DFT results

## CrPdP in #189, uud spin arrangement
hybrid DFT (HSE06) results
remark: doubtful
total energy with respect to the solution started from parallel spins: 286.5 meV per Cr atom

## SrCuS2 in #123
DFT (r2SCAN) results
volume per atom: 22 Å^3/atom

## UPSe in #129, +0.8% strain applied along the [001] axis
DFT (PBEsol) results
volume per atom: 20 Å^3/atom
experimental value: unstrained UPSe (P4/nmm): volume 21.30 Å³/atom (diffraction)

## FeCoNi14 in #38
DFT (PBEsol) results
volume per atom: 10 Å^3/atom

## Sc3IrRhPb in #99
DFT (LDA) results
remark: doubtful: it includes the strain energy of another functional's geometry
ΔE relative to the I4/mmm ordered structure (100% unlike pairs): 5.793 meV/atom

## vacancy-ordered double perovskite Cs2PtCl6 in Fm-3m, +0.8% uniaxial strain along [110]
GW (G0W0 from r²SCAN) results
computed band-gap energy: 4.6 eV
experimental value: unstrained Cs2PtCl6 (Fm-3m): optical gap 2.16 eV (powder)

## Tl2Te in P-3m1, +1.5% biaxial strain in the (0001) plane
hybrid DFT (HSE06) results
remark: doubtful: two programs disagree under PBEsol
unit cell dimension a: 4.886 angstrom
longest Tl bond length in the first coordination shell: 3.591 angstrom

## Mo2Ag3Co3 in #38, +3% strain applied along the [010] axis
EAM (force field) results
E_strain: 4.698 meV/atom
longitudinal stress in uniaxial tension (+) or compression (−): 3.173 GPa

## Hg2AlBi5 in #8, lattice parameters set to Hg2InBi5 values
DFT (r2SCAN) results
computed band-gap energy: 0.0 eV

## C3ClN in #11, at a pressure of 4.5 GPa
HSE06+D3 results
computed direct band gap: 4.525 eV

## LaCrCl2F4 in #139, FM spin arrangement
r²SCAN+rVV10 results
E_form: -3.2 eV/atom

## B1 AlP
MACE-MPA-0 (machine-learned potential) results
polycrystalline P-wave velocity: 7.461 km s⁻¹
polycrystalline transverse sound velocity: 4.164 km s⁻¹
θD from the mean sound velocity: 545.0 K
experimental value: AlP (F-43m): Debye temperature 687 K (300 K)

## C16H4Cl4N4 in #2, at a pressure of 1.5 GPa
r²SCAN+D3(BJ) results
remark: doubtful
hole conductivity effective mass (directional harmonic mean): 1.478 m0

## EuPtAl2 in #63
hybrid DFT (HSE06) results
magnetic moment per atom: 1.8 μB/atom

## Pt4Rh in #87
SevenNet-l3i5 (machine-learned potential) results
B0: 238 GPa

## hexagonal Na2CO3
hybrid DFT (HSE06) results
volume per atom: 12 Å^3/atom
experimental value: Na2CO3 (C2/m): volume 11.39 Å³/atom (110 K, diffraction)

## epsilon-Bi2O3 in Pccn, -3.6% biaxial strain in the (001) plane, other dimensions held
HSE12 results
computed band-gap energy: 3.3 eV
experimental value: unstrained Bi2O3 (tetragonal): band gap 2.78 eV

## Li4IrO4 in #87
DFT (r2SCAN) results
remark: not the ground state
C44: 32.00 GPa
largest atomic spin magnetic moment: 1.470 Bohr magnetons
νH: 0.315
polycrystalline P-wave velocity: 4.530 km s⁻¹
polycrystalline transverse sound velocity: 2.352 km s⁻¹
θD from the mean sound velocity: 359.0 K

## CrB in Cmcm
DFT (r2SCAN) results
longest B bond length in the first coordination shell: 1.770 angstrom

## Ta4Ru3Co in #139
DFT (PBEsol) results
average DOS within approximately ±0.2 eV of the Fermi level: 0.971 states/eV per atom
spin polarization near the Fermi level: -3.53 %
largest atomic spin magnetic moment: 0.946 Bohr magnetons

## SbTeBr in P3m1
TM results
median energy of optical excitations: 3.229 eV

## Y4GeSe3 in #13
SevenNet-0 (machine-learned potential) results
B0: 74 GPa

## FeCoAl2 in #123, P4/mmm site ordering, fraction of unlike pairs = 33%
DFT (LDA) results
average DOS within approximately ±0.4 eV of the Fermi level: 0.782 states/eV per atom
spin polarization near the Fermi level: -30.15 %
largest atomic spin magnetic moment: 0.487 Bohr magnetons
magnetocrystalline anisotropy energy (positive for an easy axis): 0.010 meV/atom
MAE per unit volume (positive for easy-axis anisotropy): 0.148 MJ/m³
mL (most magnetic element): 0.026 Bohr magnetons

## Cd3SbCl3 in #221, lattice parameters set to Cd3SbBr3 values
DFT (r2SCAN) results
νH: 0.272
polycrystalline P-wave velocity: 3.465 km s⁻¹
polycrystalline transverse sound velocity: 1.939 km s⁻¹
θD from the mean sound velocity: 210.4 K

## SrPb2Te3 in #164
DFT (LDA) results
effective mass of electrons: 0.16 m0

## HfVS2Se2 in #164, lattice parameters set to HfTaS2Se2 values
PBEsol+DMFT results
largest long-lived d-shell local moment in the paramagnetic state: 0.921 Bohr magnetons
largest instantaneous d-shell magnetic moment: 1.984 Bohr magnetons
m*/m_band: 1.903

## Al4Ti3C6 in R-3m, on the lattice of Al4Zr3C6
DFT (r2SCAN) results
average DOS within approximately ±0.4 eV of the Fermi level: 0.171 states/eV per atom

## AmOCl, free-standing 2D crystal
DFT (PBEsol) results
nearest-neighbor distance averaged over all atoms: 2.529 angstrom
distance between the outermost atomic planes: 5.335 angstrom
unit cell dimension a: 3.800 angstrom
average distance from the Cl site to its 13 nearest neighbors: 3.413 angstrom

## NaCd2GaO4 in #121
DFT (r2SCAN) results
volume per atom: 15 Å^3/atom

## cubic BaFeO3 in #221, +1.2% strain applied along the [111] axis
DFT (r2SCAN) results
average DOS within approximately ±0.2 eV of the Fermi level: 0.131 states/eV per atom
spin polarization near the Fermi level: 73.39 %
largest atomic spin magnetic moment: 3.464 Bohr magnetons
E_strain: 1.413 meV/atom
longitudinal stress in uniaxial tension (+) or compression (−): 3.355 GPa

## PtPdSn4 in P4/mmm
PBEsol+DMFT results
largest long-lived d-shell local moment in the paramagnetic state: 0.007 Bohr magnetons
largest instantaneous d-shell magnetic moment: 0.711 Bohr magnetons
m*/m_band: 1.003

## Cu2ZnGeSTe3 in Amm2, at 6 GPa
DFT (r2SCAN) results
unit cell dimension a: 8.154 angstrom
unit-cell edge length b: 8.034 angstrom
cell length c: 11.19 angstrom
mass density: 6.160 g cm⁻³
nearest-neighbor distance averaged over all atoms: 2.339 angstrom
shortest S–X distance (X in the first shell): 2.198 angstrom